DFT results

r2SCAN meta-GGA gives Ni<sub>20</sub>Pt<sub>4</sub>Ge<sub>22</sub>BAs [P1, #1] a cell volume per atom of 13.7 A^3/atom. r2SCAN meta-GGA predicts that La<sub>2</sub>YO<sub>4</sub>Br [P4/mmm, #123] has a cell volume per atom of 18.9 A^3/atom. r2SCAN meta-GGA predicts that SrLaAlTiO<sub>6</sub> [P4mm, #99] has a cell volume per atom of 11.4 A^3/atom. r2SCAN meta-GGA gives K2Li6CeO6 [R-3] a cell volume per atom of 13.7 A^3/atom. r2SCAN+rVV10 gives KNdCl<sub>4</sub> (potassium neodymium chloride) [P4/nbm, #125] a cell volume per atom of 27.0 A^3/atom. r2SCAN+rVV10 predicts that Mg7Br12 [R-3] has a cell volume per atom of 26.2 A^3/atom. r2SCAN+D4 gives LiPt<sub>4</sub>Te<sub>4</sub> (lithium platinum telluride) [P-3m1, #164] a cell volume per atom of 22.1 A^3/atom. r2SCAN+rVV10 predicts that RbScTe<sub>2</sub> (rubidium scandium telluride) [I4/mcm, #140] has a cell volume per atom of 36.7 A^3/atom. r2SCAN meta-GGA predicts that Hf3In2N2 [R-3m] has a cell volume per atom of 16.4 A^3/atom. Experimentally, GeI2 (P-6m2) has a volume of 32.94 Å³/atom (diffraction). r2SCAN+D4 predicts that GeI<sub>2</sub> [P-3m1, #164] has a cell volume per atom of 36.3 A^3/atom. r2SCAN meta-GGA predicts that Nb<sub>2</sub>BC [Cmcm, #63] has a cell volume per atom of 11.5 A^3/atom. r2SCAN meta-GGA gives Ca<sub>6</sub>Ge<sub>8</sub>SbO<sub>24</sub> [C2, #5] a cell volume per atom of 12.0 A^3/atom. r2SCAN meta-GGA predicts that LaTiClF<sub>6</sub> [Pnma, #62] has a cell volume per atom of 16.3 A^3/atom. r2SCAN meta-GGA gives BaPdBN [P4/nmm, #129] a cell volume per atom of 16.5 A^3/atom. HSE06+D3 gives PdMo13S26 [R3] a cell volume per atom of 16.9 A^3/atom. r2SCAN+rVV10 gives B<sub>3</sub>Se<sub>2</sub>S [P-3m1, #164] a cell volume per atom of 15.4 A^3/atom. r2SCAN meta-GGA gives MgScTi<sub>2</sub>CN<sub>3</sub> [R3m, #160] a cell volume per atom of 10.3 A^3/atom. r2SCAN meta-GGA predicts that Na<sub>3</sub>Sc<sub>8</sub>Zr<sub>3</sub>S<sub>16</sub> (sodium scandium zirconium sulfide) [R3m, #160] has a cell volume per atom of 20.1 A^3/atom. r2SCAN meta-GGA predicts that Sn<sub>2</sub>Nb<sub>2</sub>O<sub>7</sub> (tin niobium oxide) [C2/m, #12] has a cell volume per atom of 14.3 A^3/atom. r2SCAN meta-GGA gives HfNb4Si2Sb [I4/mcm] a cell volume per atom of 17.5 A^3/atom. r2SCAN+rVV10 predicts that ZnBeTe<sub>2</sub> (zinc beryllium telluride) [I-42d, #122] has a cell volume per atom of 25.1 A^3/atom. r2SCAN meta-GGA predicts that MgMn<sub>3</sub>Au<sub>2</sub>Te<sub>12</sub> (magnesium manganese gold telluride) [P2/m, #10] has a cell volume per atom of 29.2 A^3/atom. r2SCAN+rVV10 predicts that Zn<sub>3</sub>Ga<sub>2</sub>Al<sub>4</sub>Se<sub>12</sub> (zinc gallium aluminum selenide) [C2, #5] has a cell volume per atom of 23.8 A^3/atom. r2SCAN meta-GGA gives Os2TiSi [Fm-3m] a cell volume per atom of 13.5 A^3/atom.